DFT results

Hg7Se6Te (space group #160), at 1.5 GPa | Stillinger-Weber (force field) | average volume per atom: 28.1 A^3/atom
VFeBi (space group #194) | OFR2 (remark: doubtful) | average volume per atom: 15.6 A^3/atom
HfTa2C3 (space group #71) | WC | average volume per atom: 11.4 A^3/atom
CdZrIrNi (space group #216) | hybrid DFT (HSE06) | average volume per atom: 16.3 A^3/atom
ScPd2Ga (space group #123) | HSE12 | average volume per atom: 16.2 A^3/atom; vs experimental value: ScPd2Ga (Fm-3m): volume = 15.97 Å³/atom (diffraction)
Ti4RhPd (space group P4/mmm) | hybrid DFT (HSE06) | average volume per atom: 15.5 A^3/atom
BaZnIn2Ge (space group #44) | DFT (r2SCAN) | average volume per atom: 26.1 A^3/atom
BaHfAs2O8 (space group #12), at 16 GPa | DFT (r2SCAN) | average volume per atom: 12.5 A^3/atom
Au4Ag2ZnCd (space group #139), +3% uniaxial deformation along [110] | hybrid DFT (HSE06) | average volume per atom: 17.6 A^3/atom
GaAl2PSb2 (space group #156), under biaxial strain of +3.6% in the (0001) plane | DFT-PBEsol | average volume per atom: 27.6 A^3/atom
MgHg3RhNi (space group #12) | DFT (r2SCAN) | average volume per atom: 20.0 A^3/atom
ZnScSe2 (space group #166) | DFT (LDA) | average volume per atom: 19.0 A^3/atom
HfAuAl (space group #216), under biaxial strain of +0.5% in the (001) plane | PET-OMAD-S (machine-learned potential) | average volume per atom: 20.2 A^3/atom
ordered ZrS1.5Se0.5 (space group #6) | rVV10 | average volume per atom: 23.9 A^3/atom
TiTaAl2 (space group P2/m) | EAM (force field) | average volume per atom: 17.5 A^3/atom
Al6Si5 (space group #167), under biaxial strain of -1.6% in the (0001) plane | DFT-PBEsol | average volume per atom: 18.6 A^3/atom
Pt3Cd2 (space group #12) | vdW-DF3-opt2 | average volume per atom: 16.7 A^3/atom
HfPt4Se9Te (space group #156) | optB88-vdW | average volume per atom: 23.3 A^3/atom
YP5 (space group #11), -1.6% uniaxial deformation along [010] | hybrid DFT (HSE06) | average volume per atom: 20.1 A^3/atom
Cu2Ga2STe3 (space group #5) | MS1 | average volume per atom: 24.8 A^3/atom
Nb4Mn (space group #87), under biaxial strain of +1% in the (001) plane | hybrid DFT (HSE06) | average volume per atom: 16.6 A^3/atom
alpha-CO (space group P213), at 0.5 GPa | PET-OMat-S+D3(BJ) (machine-learned potential) | average volume per atom: 19.1 A^3/atom
CaAg2SeTe (space group #156) | DFT-PBEsol | average volume per atom: 24.2 A^3/atom
KSr2AsO (space group #123) | hybrid DFT (HSE06) | average volume per atom: 25.2 A^3/atom